DFT results

| compound | space group | system | theory | remark | result | experiment |
|---|---|---|---|---|---|---|
| Ni2TlSe2 | I4/mmm | neutral Se-on-Ni antisite, 25-atom cell, from the pure elements | PET-OMat-S (machine-learned potential) | - | formation energy E$_f$ 0.96 eV | - |
| Sc$_2$Zr$_3$TiNb$_2$C$_8$ | C2/m | - | PET-OMAD-S (machine-learned potential) | - | incompressibility 223 GPa | - |
| Zn$_6$AgTi$_7$O$_{21}$ | R3 | far pair | PBEsol+U | - | net spin magnetic moment per cell 2 μB; highest spin magnetic moment among all atomic sites 0.639 μB | - |
| KNaZnSe$_2$ | - | thin (001)-oriented layer, about 8 Å thick (on the ordered crystal's own axes) | HISS | - | computed band gap 3.22 eV | - |
| La$_5$PSe$_4$(100) | I4/mmm | 8.5 Å film | optB88-vdW | doubtful: it includes the strain energy of another functional's geometry | E$_{surf}$ 1.11 J m-2 | - |
| Ti3MoPt | Cmcm | (110) surface, 8.5 Å film | TM | doubtful: it includes the strain energy of another functional's geometry | E$_{surf}$ 2.77 J m-2 | - |
| Sc$_4$RhInGa$_2$(10-10) | R-3m | 6.8 Å film | hybrid DFT (HSE06) | - | mean density of states in a window of roughly ±0.2 eV centred on E$_F$ 0.462 states/eV per atom | - |
| La$_2$PtSe(11-20) | P6$_3$/mmc | 8.2 Å film | DFT (PBEsol) | - | work function 3.04 eV | - |
| In$_2$TiO$_3$(100) | Pnma | 17.9 Å film | HLE17 | - | electron affinity χ 3.88 eV | - |
| BaCa$_2$Mg | P4mm | - | DFT (PBEsol) | without LO-TO splitting | highest-frequency Γ mode without LO–TO splitting 188 cm^-1 | - |
| Zn$_3$V$_2$O$_8$ | R-3m | - | hybrid DFT (HSE06) | - | computed band gap 4.53 eV | Zn3V2O8 (Cmce): band gap 2.96 eV (powder, UV-vis absorption edge with integrating sphere) |
| Pt$_2$In$_3$(0001) | P-3m1 | 11.1 Å film | DFT (LDA) | doubtful | work function 4.32 eV | - |
| VO$_2$(010) | P-1 | 10.0 Å film | DFT (PBEsol) | - | magnetization M 0.33 μ_B/atom | - |
| BN | F-43m | Co substituting for B, 1 in 27 | hybrid DFT (HSE06) | - | computed gap between the highest occupied and lowest unoccupied levels 0.000 eV; net spin magnetic moment per cell 2 μB; highest spin magnetic moment among all atomic sites 1.850 μB | - |
| Hf$_5$Fe$_4$Zn(110) | P4/mmm | 8.8 Å film | hybrid DFT (HSE06) | - | mean density of states in a window of roughly ±0.2 eV centred on E$_F$ 0.551 states/eV per atom | - |
| Ca$_3$PtAl$_3$Sn$_2$(10-10) | P-62m | 18.8 Å film | DFT (LDA) | - | mean density of states in a window of roughly ±0.2 eV centred on E$_F$ 0.490 states/eV per atom | - |